Simulation summary

LaScSi2O7 (C2, #5), neutral V(O) (site 2 of 4), 33-atom cell, from the pure elements by PBE → formation enthalpy 5.74 eV
Si4Ge3Sn (P3m1), neutral Si vacancy (next to 4 Si), 32-atom cell, from the pure elements by PBE → formation enthalpy 2.95 eV
TiO2 (Pnma), (001) surface, 9.1 Å film by LDA → ionization potential 6.80 eV; vs experiment: TiO2 (P42/mnm): ionisation energy 7.36 eV (single crystal, (001) face, photoelectron spectroscopy)
K2CdSe2O6 (R-3m), Al substituting for Se, 1 in 8 by r2SCAN (remark: doubtful: two programs disagree under PBEsol) → substitution energy -1.86 eV
Mn2AuAl (Pmmm), (110) surface, 9.0 Å film by WC → total magnetic moment per atom 1.66 μB per atom
WMoS3Te (P3m1), neutral S-on-Te antisite, 24-atom cell by HSE06@PBE → calculated largest energy gap near the Fermi level 0.989 eV, calculated energy gap between occupied and unoccupied states 0.989 eV
KNaTaNbO6 (Pmmm) by AM05 (remark: doubtful: the cell and its end members may not have kept one structure) → excess enthalpy over a mechanical mixture of P4/mmm K2TaNbO6 and P4/mmm Na2TaNbO6 0.858 meV/atom
In3PSb2 (Pmm2) by r2SCAN → mean atomic volume 31.8 A^3/atom
Cd5ZnO6 (P-3m1, #164), neutral V(O) (site 3 of 3), 36-atom cell, from the pure elements by MACE-MPA-0 (machine-learned potential) → formation enthalpy 3.34 eV
rocksalt cadmium(II) sulfide by r2SCAN+D4 → calculated largest energy gap near the Fermi level 0.731 eV, calculated energy gap between occupied and unoccupied states 0.731 eV; vs experiment: CdS (P63mc): band gap 2.58 eV (at 1.3 K)
AuCuAl4 (110) surface (Cmme, #67), 11.0 Å film by LDA (remark: doubtful) → electronic DOS g(E_F) 0.296 states/eV per atom
alpha-SnO (P4/nmm), sheet, 3 layers by r2SCAN+rVV10 → electron affinity (EA) 3.87 eV; vs experiment: SnO (P4/nmm): electron affinity 3.8 eV (printed film about 4 nm thick, UPS)